DFT results

Crystal, Space group, System, Method, Remark, Result, expt.
W3Ti2Si2C7, R3m, at 3 GPa, BEEF-vdW, "doubtful: the average over energy may be far from the value at the Fermi level itself, and can even change the other way", electronic DOS in a window of about ±0.4 eV centered on the Fermi energy 0.404 states/eV per atom, -
VAu4, I4/m, moments aligned in the same direction, LDA, -, electronic DOS in a window of about ±0.4 eV centered on the Fermi energy 0.823 states/eV per atom; spin polarization near the Fermi level 66.54 %; highest spin magnetic moment among all atomic sites 1.415 μ_B, "VAu4 (I4/m): ordered moment 1 μB (for V, pulsed-field magnetization)"
SnSTe, Pm, "Pm ordering, 63% unlike pairs", OFR2, doubtful: a label or description may not fit the structure that was computed, electronic DOS in a window of about ±0.4 eV centered on the Fermi energy 0.201 states/eV per atom, -
La2Co2ZnCd, P-3m1, -, r2SCAN+rVV10, "doubtful: a missing or small moment may come from starting with too little spin, or none", electronic DOS in a window of about ±0.4 eV centered on the Fermi energy 0.941 states/eV per atom, -